Computed values

| Crystal | Symmetry | System | measured | Functional | Remark | Result |
|---|---|---|---|---|---|---|
| L12 Ni3Ge | - | P = 4 GPa | - | DFT (r2SCAN) | doubtful | λ_ep 0.116; mean free path l_e of conduction electrons at 300 K 10.46 nm |
| CuBr (copper(I) bromide) | No. 225 | - | CuBr (F-43m): volume 23.03 Å³/atom (diffraction) | DFT (PBEsol) | - | volume per atom 18.2 A^3/atom |
| In2AlP2As | I-4m2 | - | - | DFT (PBEsol) | - | lattice parameter a 4.107 Å; c 17.39 Å; mass density 4.457 g/cm3; average nearest-neighbour interatomic distance 2.484 Å |
| SrZn2Sb2 | No. 164 | - | volume 27.06 Å³/atom (diffraction) | DFT (r2SCAN) | - | volume per atom 27.3 A^3/atom |
| B2 PdBe | Pm-3m | - | - | PET-OMAD-S (machine-learned potential) | - | polycrystalline longitudinal sound velocity 5.486 km/s; speed of sound (shear waves, polycrystal) 2.760 km/s; Θ_D (elastic) 414.9 K |
| BeZnS2 | P-4m2 | - | - | PET-OMat-S (machine-learned potential) | without LO-TO splitting | highest phonon wavenumber at q = 0 (without LO–TO splitting) 552 1/cm |
| ThCr2Si2-type BaCu2S2 | - | (001)-plane biaxial strain: +3% | unstrained BaCu2S2 (phase not stated): band gap 2.3 eV | PBE+D4 | doubtful: the gap is so narrow that the bands may be crossed or inverted | calculated VBM–CBM gap 0.12 eV |
| CaO (calcium oxide) | - | P = 5 GPa | CaO (Fm-3m) at ambient pressure: band gap 7.0 eV | DFT (PBEsol) | - | calculated VBM–CBM gap 3.53 eV |